In the lab, TlInSe2 (I4/mcm) shows a band gap of 1.18 eV (300 K, optical absorption edge). We ran G0W0 with spin-orbit coupling on tetragonal TlInSe2 and found that its computed energy gap is 1.45 eV.
When In(101) on N-ended MoN(11−20) (δ-MoN structure) is calculated with r2SCAN+rVV10, the work of separation W_sep is 0.900 J m⁻², the interfacial work of adhesion (bounded above by 2γ of the metal) is 0.904 J m⁻², the angle of contact is 41.4 degrees and the equilibrium interface separation deq is 1.59 Å.
We ran r2SCAN+rVV10 on Cu (100) [Fm-3m] with a Nb2B3 (010) [Cmcm] overlayer and found that its work of separation W_sep is 3.51 J m⁻², its shortest interatomic distance across the interface is 2.49 Å and its contact potential is -0.492 eV.
When Pnma IrGe(001) on Cmc21 Bi2SiO5(100) is calculated with r2SCAN+rVV10, the shortest interatomic distance across the interface is 1.84 Å and the dipole potential step across the interface is 0.0192 eV.
When the junction between Ge and In0.25Al0.75As0.75P0.25, strained to Ge (110) is calculated with HSE06 + SOC, the ΔEv (first layer relative to the second layer) is 1.05 eV, the computed band gap of the first layer is 0.716 eV and the computed band gap of the second layer is 1.81 eV.
When Al2O3 (0001) [R-3c] with a C (0001) [P63/mmc] overlayer is calculated with r2SCAN+rVV10, the shortest interatomic distance across the interface is 2.84 Å and the dipole potential step across the interface is -0.858 eV.
When the AgLaOS (001) [P4/nmm]/WSe2 (0001) [P63/mmc] heterojunction is calculated with r2SCAN+rVV10 with HSE06 band edges, the ΔEv (film relative to the substrate) is 0.697 eV and the ΔEc (film relative to the substrate) is 1.68 eV.
When amorphous SiO2/HfO2 with a mixed-oxide dipole layer (75% Mg, 25% Po) is calculated with r2SCAN meta-GGA (remark: a learned potential made the glass), the added stack thickness Δt is 1.87 Å and the energy difference ΔE per cation relative to the parent oxide crystal is 0.017 eV.
We ran r2SCAN+rVV10 on HfO2 (011) [Pbca] with an Ag (111) [Fm-3m] overlayer (remark: this method failed a lab check: work of separation) and found that its work of separation W_sep is 0.952 J m⁻².
We ran r2SCAN+rVV10 on bilayer ThSe3 and found that its out-of-plane interlayer force constant per unit area is 41.9 GPa/nm, its shear-mode force constant per unit area is 15.2 GPa/nm and its interlayer gap between outermost atomic planes is 3.00 Å.
When BaO2 (001) [I4/mmm] with an YPt2 (100) [Fd-3m] overlayer is calculated with r2SCAN+rVV10 (remark: this method failed a lab check: work of separation), the work of separation W_sep is 3.25 J m⁻².
When Co2FeGa (100) [Fm-3m] with an ErAs (100) [Fm-3m] overlayer is calculated with r2SCAN+rVV10, the work of separation W_sep is 3.38 J m⁻², the shortest interatomic distance across the interface is 2.45 Å and the contact potential is -0.141 eV.
We ran r2SCAN meta-GGA on Zr2Ru5SiB2 (P4/mbm) and found that its bulk modulus B0 is 261 GPa.
When the GeF2 (011) [P212121]/KBr (100) [Fm-3m] heterojunction is calculated with r2SCAN+rVV10 with HSE06 band edges, the ΔEv (film relative to the substrate) is -0.285 eV and the ΔEc (film relative to the substrate) is -0.660 eV.
We ran r2SCAN meta-GGA on Pt3Os deposited on amorphous HfSiO4 (remark: a learned potential made the glass) and found that its Φm,vac (separated metal slab) is 5.19 eV and its unrelaxed work of separation is 0.807 J m⁻².
When NaAlF4 (010) [Cmcm] with a NdGa2 (0001) [P6/mmm] overlayer is calculated with r2SCAN+rVV10 (remark: this method failed a lab check: work of separation), the work of separation W_sep is 0.390 J m⁻².
When ML MoSe2 contacted by TaC (100) is calculated with r2SCAN+rVV10 with HSE06 band edges (remark: this method failed a lab check: a barrier's change between two contacts, against spectra), the Schottky barrier to the conduction band is 0.309 eV and the Schottky barrier to the valence band is 1.50 eV.
We ran r2SCAN+rVV10 with HSE06 band edges on the Al2O3 (100) [C2/m]/CuScO2 (11-20) [P63/mmc] heterojunction and found that its ΔEv (film relative to the substrate) is -2.23 eV and its ΔEc (film relative to the substrate) is 0.753 eV.
Experiment gives Fe5SiB2 (I4/mcm) a net moment of 1.13 μB/atom (at 5 K, from the magnetisation in 5 T, on a polycrystal). When Fe5SiB2 (I4/mcm) is calculated with r2SCAN meta-GGA, the magnetization M is 1.41 μB/atom.
We ran r2SCAN+rVV10 on F-43m ZnTe(110) on Fm-3m MgO(100), fit 2 and found that its work of separation W_sep is 0.236 J m⁻², its shortest interatomic distance across the interface is 3.39 Å and its dipole potential step across the interface is 0.221 eV.
When the BaMg2As2 (0001) [P-3m1]/SiC (110) [F-43m] heterojunction is calculated with r2SCAN+rVV10 with HSE06 band edges, the ΔEv (film relative to the substrate) is 0.0640 eV and the ΔEc (film relative to the substrate) is -0.586 eV.
We ran r2SCAN+rVV10 on BaTiO3 (100) [Amm2] with a GaSb (100) [F-43m] overlayer and found that its work of separation W_sep is 0.787 J m⁻², its shortest interatomic distance across the interface is 1.98 Å and its dipole potential step across the interface is 0.594 eV.
We ran r2SCAN+rVV10 with HSE06 band edges on Ag (111) [Fm-3m] on a Lu2SiO5 (11-1) [C2/c] substrate (remark: this method failed a lab check: a barrier's change between two metals on one substrate) and found that its Schottky barrier to the conduction band is 2.65 eV and its Schottky barrier to the valence band is 3.87 eV.
When P63/mmc C(0001) on P63/mmc LiO(0001) is calculated with r2SCAN+rVV10 with HSE06 band edges (remark: this method failed a lab check: a barrier's change between two metals on one substrate), the Schottky barrier to the conduction band is 3.28 eV and the Schottky barrier to the valence band is 1.08 eV.